Simulation summary

| crystal | symmetry | case | method | remark | result | observed |
|---|---|---|---|---|---|---|
| La2RhAs2 | P63/mmc | (11-20) surface, 4.2 Å film | EV93 | - | WF 3.14 eV | - |
| Cu5Al11 | P4mm | Cd substituting for Al (site 7 of 7), 4.55% Cd | r2SCAN meta-GGA | - | electronic DOS in a window of about ±0.4 eV centered on the Fermi energy 0.327 states/eV per atom | - |
| Pt8Ni(100) surface | I4/mmm | film thickness 12.3 Å | GAM | doubtful | WF 5.07 eV | - |
| Nb2GaC MAX phase | - | iron substitutional on gallium (FeGa), 12.5% Fe-doped | HSEsol | - | electronic DOS in a window of about ±0.4 eV centered on the Fermi energy 0.306 states/eV per atom; spin polarisation near the Fermi level 3.08 %; maximum local spin moment 3.321 μB | - |
| ZnO | Pnma | - | HSE06 hybrid DFT | - | V/N 12.3 Å³/atom | ZnO (P63mc): volume 11.90 Å³/atom (298 K, diffraction) |
| WNi6Cu5 | Cmmm | - | r2SCAN meta-GGA | - | mass per unit volume 10.48 g/cm^3; average nearest-neighbour interatomic distance 2.473 Å; length of lattice vector a 3.643 Å; unit-cell edge length b 10.89 Å; unit-cell edge length c 6.818 Å; mean bond length at the Ni site for 12-fold coordination 2.519 Å | - |
| Hf2VZn(110) surface | P4/mmm | film thickness 6.9 Å | DFT (PBEsol) | doubtful | electronic DOS in a window of about ±0.2 eV centered on the Fermi energy 1.214 states/eV per atom; spin polarisation near the Fermi level -0.10 %; maximum local spin moment 1.417 μB | - |
| IrAl3 | Pnma | - | r2SCAN meta-GGA | doubtful: it relaxed to a cell whose proportions differ from the given one's by over 8% | electronic DOS in a window of about ±0.4 eV centered on the Fermi energy 0.190 states/eV per atom | - |
| MnIr4 | I4/m | - | DFT (PBEsol) | not the ground state | bulk elastic modulus 306 GPa | - |
| Co9B2Ge4 | I-42m | neutral hydrogen interstitial (H_i), 30-atom supercell | DFT (PBEsol) | - | electronic DOS in a window of about ±0.4 eV centered on the Fermi energy 0.876 states/eV per atom; spin polarisation near the Fermi level -12.43 %; total magnetization of the cell 5.082 μB; maximum local spin moment 0.383 μB | - |
| MgBiS2Br(100) surface | C2/m | film thickness 18.9 Å | HSE06 hybrid DFT | - | average nearest-neighbour interatomic distance 2.563 Å; vertical distance between the film's topmost and bottommost nuclei 17.49 Å; minimum distance between any two atoms 2.459 Å | - |
| rock-salt ThN | Fm-3m | (001) surface, 15.4 Å film | PET-OMat-S (machine-learned potential) | - | surface energy σ 0.95 J m⁻² | - |
| CrSi | P4/nmm | (101) surface, 10.3 Å film | DFT (PBEsol) | - | WF 4.78 eV | CrSi (P213): work function 3.47 eV (298 K) |
| Ti3Pt2PdZn2Al | Amm2 | (010) surface, 6.4 Å film | DFT (PBEsol) | - | surface energy σ 2.33 J m⁻² | - |
| Ti5Si3 | P63/mcm | Na substituting for Ti (15-fold site), 1 in 20 | r²SCAN+SOC | - | substitution energy E_sub 2.92 eV | - |
| ordered TaMoS1.5Se2.5 | P3m1 | neutral sulfur antisite on the selenium site (SSe) (site 1 of 5), supercell size: 48 atoms, reference: pure elements | DFT-LDA | doubtful: it includes the strain energy of another functional's geometry | defect formation energy -0.44 eV | - |
| Sc2ZrS3 | P63/mmc | hafnium substitutional on zirconium (HfZr), sublattice concentration 1/6 | r2SCAN meta-GGA | - | substitution energy E_sub 0.53 eV | - |
| In3Al3N5P | Cm | - | DFT-LDA | - | theoretical E_LUMO − E_HOMO 0.000 eV | - |
| InAl2PSb2 | P3m1 | neutral aluminum antisite on the antimony site (AlSb) (next to 1 Al and 3 In), supercell size: 54 atoms, reference: pure elements | MS1 | doubtful: it includes the strain energy of another functional's geometry | defect formation energy 1.07 eV | - |
| Ga8As7Sb | Pm | Fe substituting for Ga (site 3 of 8), 1 in 16 | r2SCAN meta-GGA | - | total magnetization of the cell 4.989 μB; maximum local spin moment 3.595 μB | - |
| Nb3S4 | P63/m | phosphorus substitutional on sulfur (PS) (6-fold site), sublattice concentration 1/16 | DFT-LDA | - | electronic DOS in a window of about ±0.4 eV centered on the Fermi energy 0.427 states/eV per atom | - |
| Y6MnAs2 | P-62m | - | DFT (PBEsol) | - | second-order elastic constant C13 38.51 GPa; second-order elastic constant C33 88.32 GPa; second-order elastic constant C44 50.03 GPa; maximum local spin moment 2.050 μB; polycrystalline Poisson's ratio ν (Hill average) 0.289; polycrystalline longitudinal elastic wave velocity vl 4.251 km/s | - |
| Mn5ZnGa2 | I4/mmm | (100) surface, 5.6 Å film | HSE12 | - | electronic DOS in a window of about ±0.2 eV centered on the Fermi energy 0.269 states/eV per atom; spin polarisation near the Fermi level -8.53 %; maximum local spin moment 4.088 μB | - |
| Hf2Zr2Al3 | Cmmm | neutral carbon interstitial (C_i), supercell size: 28 atoms, reference: pure elements | DFT (PBEsol) | - | defect formation energy 1.24 eV | - |
| ordered Ga0.2Al0.8Sb | I-4 | neutral gallium antisite on the aluminum site (GaAl), 30-atom supercell | r2SCAN meta-GGA | - | theoretical largest energy gap near the Fermi level 1.342 eV; theoretical E_LUMO − E_HOMO 1.342 eV | Ga0.2Al0.8Sb (alloy, F-43m): band gap 1.49 eV (300 K, cast ingot, p-type 8.6e17 to 2.8e18 cm-3, optical) |
| Sc4Te4Se | C2/m | - | r2SCAN meta-GGA | - | minimum distance between any two atoms 2.758 Å | - |
| CrIr3 | Pmmn | (100) surface, 8.5 Å film | r2SCAN meta-GGA | - | surface energy σ 2.32 J m⁻² | - |
| BaLaPSe | R3m | - | r2SCAN meta-GGA | - | second-order elastic constant C44 38.59 GPa; polycrystalline Poisson's ratio ν (Hill average) 0.250; polycrystalline longitudinal elastic wave velocity vl 4.394 km/s; vt (polycrystal) 2.537 km/s; Debye temperature ΘD from the average sound velocity 263.8 K | - |
| SrCa2Zn9 | C2/m | - | HISS | - | electronic DOS in a window of about ±0.4 eV centered on the Fermi energy 0.334 states/eV per atom | - |
| ZrNb2VN4 | Imm2 | - | HSE06 hybrid DFT | - | electronic DOS in a window of about ±0.2 eV centered on the Fermi energy 0.311 states/eV per atom | - |
| Mg3RhZn8 | R3m | - | DFT-LDA | doubtful: it includes the strain energy of another functional's geometry | ΔHf -0.24 eV/atom | - |
| Ti8ZnSb2(001) surface | C2/m | film thickness 6.4 Å | r2SCAN meta-GGA | - | average nearest-neighbour interatomic distance 2.777 Å; vertical distance between the film's topmost and bottommost nuclei 5.293 Å; minimum distance between any two atoms 2.715 Å | - |